Formula  Space group  Case  Theory  Remark  Result  measured
sodium metasilicate (Na2SiO3)  Cmc2_1  -  r2SCAN+rVV10  -  volume 12.6 Å³ per atom  volume = 12.58 Å³/atom (diffraction)
KTaWO6  Ima2  -  r2SCAN meta-GGA  -  volume 15.7 Å³ per atom  -
Cu2GeSe2S  Imm2  -  HSE06 hybrid DFT  -  calculated band gap 0.00 eV  -
AuCuRb2Br6  I4/mmm  -  r2SCAN+rVV10  -  volume 30.2 Å³ per atom  -
Au2Cu4O7  C2  -  r2SCANh  -  calculated band gap 2.11 eV  -
K2Na3Cd5O5F5  P4mm  -  HSE06 hybrid DFT  -  calculated band gap 1.38 eV  -
Ac2SeF4  R-3m  -  the Bethe-Salpeter equation (on r2SCAN's bands)  -  binding energy of the lowest singlet exciton by the Bethe-Salpeter equation 0.635 eV; height of the first bright exciton above the lowest singlet 0.000 meV; total oscillator strength of the first bright exciton 3.59 per nm³; best-polarised oscillator strength of the first bright exciton 5.4 per nm³; height of the lowest singlet exciton above the lowest triplet 136.5 meV  -
WVCrO6  P-31c  -  DFT (PBE)  -  net moment 0.56 μB per atom  -
tetragonal Fe2B  I4/mcm  -  r2SCAN meta-GGA  -  density 7.41 g/cm³; cohesive energy 5.42 eV/atom; states at Fermi level 0.501 per eV per atom  density = 7.3 g/cm³ (tetragonal)
PtK2Te2  Immm  -  HSE06 hybrid DFT  -  energy of formation -0.96 eV per atom  -
Ga2Fe  I-42d  -  r2SCAN meta-GGA  -  largest atomic moment 2.17 μB; magnetisation 0.00 T; lead of parallel spins over the best other order -218 meV per magnetic atom  -
Ca4P2O  I4/mmm  -  diffusion Monte Carlo on cohesion (with LDA's fixed nodes, against r2SCAN+rVV10)  -  correction by diffusion Monte Carlo to the cohesive energy -0.35 eV per atom  -
PtLiKSe3  C2/m  -  vdW-DF-cx  -  net moment 0.00 μB per atom  -
BeK3F5  I4/mcm  -  HSE06 hybrid DFT  -  calculated least direct gap 8.78 eV  -
Ir2NiRe2  I4/mmm  -  r2SCAN meta-GGA  the magnetic order is undecided  net moment 0.00 μB per atom  -
V2HoB6  P6/mmm  -  DFT (PBE)  4f moments left out  net moment 0.00 μB per atom  -
HfNa2Se3  C2/m  -  HSE06+D3  -  calculated least direct gap 2.47 eV; density 5.75 g/cm³; energy above competing phases -139 meV/atom  -
N2IO6Br  P1  -  rev-vdW-DF2  -  calculated least direct gap 2.11 eV  -
Cs7Mn2Br11  C2/m  -  r2SCAN+rVV10  -  largest atomic moment 4.36 μB; magnetisation 0.00 T; lead of parallel spins over the best other order -54 meV per magnetic atom  -
BeB2O4  Pc  -  r2SCAN meta-GGA  -  density 3.20 g/cm³; cohesive energy 6.60 eV/atom  -
Y2LuO4I  P4/mmm  -  HSE06 hybrid DFT  -  calculated least direct gap 2.87 eV; density 6.34 g/cm³; energy above competing phases 162 meV/atom  -
Fe(IO3)3  P63  -  r2SCAN meta-GGA  -  net moment 0.00 μB per atom  -
LiSi4C2N3  Cmc2_1  -  r2SCAN meta-GGA  -  calculated least direct gap 4.29 eV  -
AlSrLiAs2  I-4m2  -  HSE06 hybrid DFT  -  calculated least direct gap 1.54 eV  -
CdCu3CsF12  R3m  -  r2SCAN meta-GGA  -  volume 16.3 Å³ per atom  -
Ta12O7  Cmmm  nonmagnetic calculation  DFT (PBE)  -  volume 14.1 Å³ per atom  -
Th3O4S2  Pnma  -  r2SCAN+rVV10  -  net moment 0.00 μB per atom  -
MnNb3O6  Immm  -  DFT (PBE)  -  energy of formation -2.19 eV per atom  -
HfHgF6  P4_2/mcm  -  HSE06 hybrid DFT  -  net moment 0.00 μB per atom  -
Be12Mn  I4/mmm  -  r2SCAN+rVV10  -  largest atomic moment 2.76 μB; magnetisation 0.22 T; size of the spin polarisation at Fermi level 2 %; lead of parallel spins over the best other order 128 meV per magnetic atom  -
LuNiAs  P63/mmc  no spin  r2SCAN meta-GGA  -  volume 17.2 Å³ per atom  -
Be2CO4  I-42d  -  DFT (PBE)  -  volume 7.1 Å³ per atom  -